Tl2WSe4 (C222) was studied in hybrid DFT (HSE06), where its calculated bandgap energy equals 1.31 eV.
Within DFT (r2SCAN), NaZr3P4 (R-3m) is found to have a calculated bandgap energy of 0.00 eV.
Within rev-vdW-DF2, YOBr (P4/nmm) is found to have a calculated bandgap energy of 4.33 eV.
Ca2CuGaC6 (P-6m2) was studied in DFT (r2SCAN), where its calculated bandgap energy equals 0.00 eV.
Within r2SCAN+rVV10, ZrSeS (P2/m) is found to have a calculated bandgap energy of 1.05 eV. In the lab, ZrSeS (alloy, P-3m1) shows a band gap of 1.32 eV (optical absorption).
PbLu3V4O16 (I-4) was studied in hybrid DFT (HSE06), where its calculated bandgap energy equals 1.57 eV.
Within DD-r2SCANH, scandium orthoaluminate (R-3) is found to have a calculated bandgap energy of 7.65 eV.
Within hybrid DFT (HSE06), yttrium(III) chloride (C2/m) is found to have a calculated bandgap energy of 6.02 eV.
monoclinic arsenic(III) selenide (P2_1/c) was studied in hybrid DFT (HSE06), where its calculated bandgap energy equals 2.00 eV. As measured, it has a band gap of 2.1 eV (crystalline).
ZrPdAu (P4/mmm) was studied in r2SCAN+rVV10, where its calculated bandgap energy equals 0.00 eV.
ZnInIO6 (P4_2nm) was studied in HSE06 with spin-orbit coupling, where its calculated bandgap energy equals 2.46 eV.
Within hybrid DFT (HSE06), AgIn2I3 (R-3) is found to have a calculated bandgap energy of 2.46 eV.
Within HSE06+D3, CdAl2Te4 (P-42m) is found to have a calculated bandgap energy of 2.28 eV.
NiAs-type PtSn (P6_3/mmc) was studied in DFT-PBE, where its calculated bandgap energy equals 0.00 eV. Experimentally, it has a band gap of 0 eV (B8_1, a metal, no gap).
Na2ZrN2 (P-3m1) was studied in r2SCAN+rVV10, where its calculated bandgap energy equals 0.00 eV.
Within hybrid DFT (HSE06), RbNb(BO3)2 (R-3m) is found to have a calculated bandgap energy of 3.78 eV.
RhAsO4 (I41md) was studied in hybrid DFT (HSE06), where its calculated bandgap energy equals 1.50 eV.
Within hybrid DFT (HSE06), yttrium sesquiselenide (Fddd) is found to have a calculated bandgap energy of 2.07 eV.
VO(AsO4) (P4/n) was studied in hybrid DFT (HSE06), where its calculated bandgap energy equals 3.81 eV.
spinel Y2CdTe4 (Fd-3m) was studied in hybrid DFT (HSE06), where its calculated bandgap energy equals 0.70 eV.
TiSiTe (P4/nmm) was studied in r2SCAN+D4, where its calculated bandgap energy equals 0.00 eV.
Ba11Te9F4 (R-3m) was studied in hybrid DFT (HSE06), where its calculated bandgap energy equals 2.31 eV.
ZrIrSb (F-43m) was studied in evGW0, where its calculated bandgap energy equals 1.91 eV. As measured, it has an optical gap of 1.9 eV (diffuse reflectance).
Within hybrid DFT (HSE06), Mg8B5N10I (Imma) is found to have a calculated bandgap energy of 3.93 eV.